Calculated properties

Q: What does PBE+U give for Cu2CoMn3O8 [P2/c]?
A: The magnetic moment is 0.9 μB/atom.

Task: estimate the SevenNet-0 (machine-learned potential) result for TiCoNiSi₆ [P3m1] (+2% uniaxial strain along [1-100]).
Answer: E_strained − E_unstrained 1.499 meV atom⁻¹ and σ (uniaxial, tension positive) 1.669 GPa

Measurements on unstrained CsCdCl3 (P63/mmc) find an optical gap of 4.75 eV (optical absorption).
Q: What does PW91 give for cubic perovskite CsCdCl₃ (+3% biaxial strain in the (001) plane, other dimensions held)?
A: The calculated Eg^dir is 2.118 eV.

Task: estimate the SevenNet-l3i5 (machine-learned potential) result for LiNiGa2 [Fm-3m].
Answer: volume per atom 13 Å³ per atom

Task: estimate the DFT (PBE) result for NiAgIn₄ [I422] (+1% biaxial strain in the (001) plane).
Answer: a-axis lattice constant 6.858 Å, cell length c 5.428 Å, density 8.141 g/cm³, average nearest-neighbour interatomic distance 2.846 Å, shortest In–X distance (X in the first shell) 2.912 Å and first-shell In bond distance (max.) 3.644 Å

Q: What does GFN1-xTB (tight binding) give for NbMo₂WSe₈ [Pmm2] (-0.75% biaxial strain in the (010) plane)?
A: The volume per atom is 19 Å³ per atom.

Q: What does DFT (PBE) give for a free-standing 2D crystal of Ge₂SSe (+1.2% biaxial strain in its plane) (remark: without LO-TO splitting)?
A: The top zone-centre optical mode is 306 cm-1.

Task: estimate the PBE+U result for Co₂S₃O₈ [C2/c].
Answer: a-axis lattice constant 13.20 Å, lattice parameter b 5.238 Å, cell length c 11.69 Å and ∠(a, c) of the conventional cell 103.2 °

Q: What does SevenNet-0 (machine-learned potential) give for MgCdNF [P3m1]?
A: The second-order elastic constant C44 is 17.39 GPa, the isotropic Poisson ratio (VRH) is 0.366, the polycrystalline longitudinal sound velocity is 4.568 km/s, the vt (polycrystal) is 2.101 km/s and the θD from elastic constants is 280.7 K.

Q: What does DFT-LDA give for TaWCo₆ [P4/mmm] (on the lattice of TaWRu6)?
A: The N(E) within ~0.2 eV of EF is 1.072 states/eV per atom, the spin polarization near EF is -48.89 % and the maximum local spin moment is 0.609 Bohr magnetons.

Task: estimate the DFT (PBE) result for TaNbAsP [Imm2] (+1.5% biaxial strain in the (001) plane).
Answer: ⟨vF⟩ 3.311 10⁵ m/s, E_strained − E_unstrained 7.724 meV atom⁻¹ and avg. in-plane stress (+ = tension) 4.970 GPa

Q: What does PBE+U give for Zn₂Cr₃MnO₈ [C2/m]?
A: The a-axis lattice constant is 10.31 Å, the lattice parameter b is 6.044 Å, the cell length c is 6.083 Å and the ∠(a, c) of the conventional cell is 126.1 °.